First-principles data

Within hybrid DFT (HSE06), B33 PtHf is found to have a near-Fermi-level density of states (DOS, window half-width ≈ 0.4 eV) of 0.394 states/eV per atom.
A neutral Mg-on-Bi antisite in Mg4Bi3 (I-43d) (28-atom cell) was studied in hybrid DFT (HSE06), where its near-Fermi-level density of states (DOS, window half-width ≈ 0.4 eV) equals 0.282 states/eV per atom.
C substituting for N (next to 5 Hf and 1 Zr) in Hf3Zr2N4 (C2/m) (25% C) was studied in DFT (PBEsol), where its near-Fermi-level density of states (DOS, window half-width ≈ 0.4 eV) equals 0.355 states/eV per atom.
Within hybrid DFT (HSE06), a La_Zr center in Mo2WZrS8 (No. 156) (1 in 4) is found to have a near-Fermi-level density of states (DOS, window half-width ≈ 0.4 eV) of 0.085 states/eV per atom.
Within rev-vdW-DF2, a neutral V_Pt center in Al4PtRh3 (No. 123) (32-atom cell) is found to have a near-Fermi-level density of states (DOS, window half-width ≈ 0.4 eV) of 0.314 states/eV per atom.
A Zr_Ba center in cubic perovskite FeBaO3 (1 in 8) was studied in hybrid DFT (HSE06), where its near-Fermi-level density of states (DOS, window half-width ≈ 0.4 eV) equals 0.090 states/eV per atom, its total spin moment per cell equals 34 μB and its maximum site-projected spin moment equals 3.754 μB.
Zr3Pt2PdAlIn2 (Amm2) was studied in hybrid DFT (HSE06), where its near-Fermi-level density of states (DOS, window half-width ≈ 0.4 eV) equals 0.260 states/eV per atom.
A Pd_Ir center in IrScO4 (No. 14) (1 in 8) was studied in optB86b-vdW, where its near-Fermi-level density of states (DOS, window half-width ≈ 0.4 eV) equals 0.574 states/eV per atom.
TaFePb2O6 (No. 38) was studied in DFT (PBEsol) (remark: not the ground state; doubtful: the moment doesn't fit the electron count, so bands are partly filled on this k-mesh), where its near-Fermi-level density of states (DOS, window half-width ≈ 0.4 eV) equals 0.257 states/eV per atom, its electron spin polarization in an energy window around E_F equals -45.88 % and its maximum site-projected spin moment equals 3.229 μB. In the lab, TaFePb2O6 (alloy, R3m) shows an ordered moment of 3.08 μB (for Fe, 10 K, neutron powder diffraction).
Zr8N3O2 (C2/m) was studied in DFT (PBEsol), where its near-Fermi-level density of states (DOS, window half-width ≈ 0.4 eV) equals 0.524 states/eV per atom.
A neutral V_C center (next to 2 C) in YC2 (No. 12) (24-atom cell) was studied in r2SCAN+rVV10, where its near-Fermi-level density of states (DOS, window half-width ≈ 0.4 eV) equals 0.144 states/eV per atom.
Within hybrid DFT (HSE06), a Ta_Y center in HfSc4Y (No. 38) (1 in 6) is found to have a near-Fermi-level density of states (DOS, window half-width ≈ 0.4 eV) of 1.078 states/eV per atom.
Within DFT (PBEsol), Cl substituting for S in Pd3S4 (Fd-3m) (1 in 32) is found to have a near-Fermi-level density of states (DOS, window half-width ≈ 0.4 eV) of 0.458 states/eV per atom.
SnGe8C (No. 8) was studied in mBEEF, where its near-Fermi-level density of states (DOS, window half-width ≈ 0.4 eV) equals 0.075 states/eV per atom.
A Ge_Pt center in In3Pt2 (No. 164) (1 in 12) was studied in optB88-vdW, where its near-Fermi-level density of states (DOS, window half-width ≈ 0.4 eV) equals 0.318 states/eV per atom.
Within DFT (r2SCAN), SnGe (No. 160) is found to have a near-Fermi-level density of states (DOS, window half-width ≈ 0.4 eV) of 0.046 states/eV per atom.
Within DFT (r2SCAN), a neutral Ti_Ni center in NiCo2Ti (No. 123) (32-atom cell) (remark: doubtful) is found to have a near-Fermi-level density of states (DOS, window half-width ≈ 0.4 eV) of 0.684 states/eV per atom, an electron spin polarization in an energy window around E_F of -51.38 %, a total spin moment per cell of 13.12 μB and a maximum site-projected spin moment of 1.273 μB.
Within hybrid DFT (HSE06), a Pd_In center in β-W-type InNb3 (1 in 8) is found to have a near-Fermi-level density of states (DOS, window half-width ≈ 0.4 eV) of 0.930 states/eV per atom.
Within HSE12, a neutral Ta vacancy (6-fold site) in Ti3Ta3C4Si2 (P-3m1) (48-atom cell) is found to have a near-Fermi-level density of states (DOS, window half-width ≈ 0.4 eV) of 0.218 states/eV per atom.
NbZr4C5 (No. 139) was studied in SG4, where its near-Fermi-level density of states (DOS, window half-width ≈ 0.4 eV) equals 0.225 states/eV per atom.
A Ge_C center in Hf4SiC2 (No. 11) (1 in 8) was studied in r2SCAN+SOC, where its near-Fermi-level density of states (DOS, window half-width ≈ 0.4 eV) equals 0.385 states/eV per atom.
Within DFT (r2SCAN), Al substituting for Sn (next to 3 Si and 1 Sn) in Sn3Si5 (P3m1) (16.7% Al) is found to have a near-Fermi-level density of states (DOS, window half-width ≈ 0.4 eV) of 0.162 states/eV per atom.
Within OFR2, an As_Si center in Ir2Si (No. 62) (1 in 8) is found to have a near-Fermi-level density of states (DOS, window half-width ≈ 0.4 eV) of 0.513 states/eV per atom.
A Lu_Y center (14-fold site) in In2NiY6 (No. 189) (1 in 18) was studied in hybrid DFT (HSE06), where its near-Fermi-level density of states (DOS, window half-width ≈ 0.4 eV) equals 0.952 states/eV per atom.